Simulation summary

| formula | symmetry | case | method | remark | top zone-centre optical mode [cm-1] | experiment |
|---|---|---|---|---|---|---|
| Ba2PCl | R-3m | uniaxial strain ∥ [1-100]: +3% | DFT-LDA | without LO-TO splitting | 217 | - |
| VWO5 | Pmc21 | - | SevenNet-0 (machine-learned potential) | without LO-TO splitting | 929 | - |
| MgCuOS | Pmmm | - | MACE-MPA-0 (machine-learned potential) | without LO-TO splitting | 573 | - |
| TaWC2 | P4/mmm | - | GGA-PBEsol | without LO-TO splitting | 624 | - |
| chalcopyrite MgSiN2 | I-42d | - | GGA-PBEsol | without LO-TO splitting | 866 | MgSiN2 (wurtzite-derived orthorhombic, Pna21): highest zone-centre phonon = 1026 cm⁻¹ (powder, Raman) |
| sederholmite (NiSe) | - | at a pressure of 5 GPa | PET-OMat-S (machine-learned potential) | without LO-TO splitting | 245 | - |
| HfS2 | - | 2D slab, biaxially strained in plane by +0.75% | GGA-PBEsol | without LO-TO splitting | 320 | - |
| wurtzite AlAs | P63mc | -1% biaxial strain in the (10-10) plane | AM05 | without LO-TO splitting | 365 | unstrained AlAs (zinc blende, F-43m): highest zone-centre phonon = 363 cm⁻¹ (Raman) |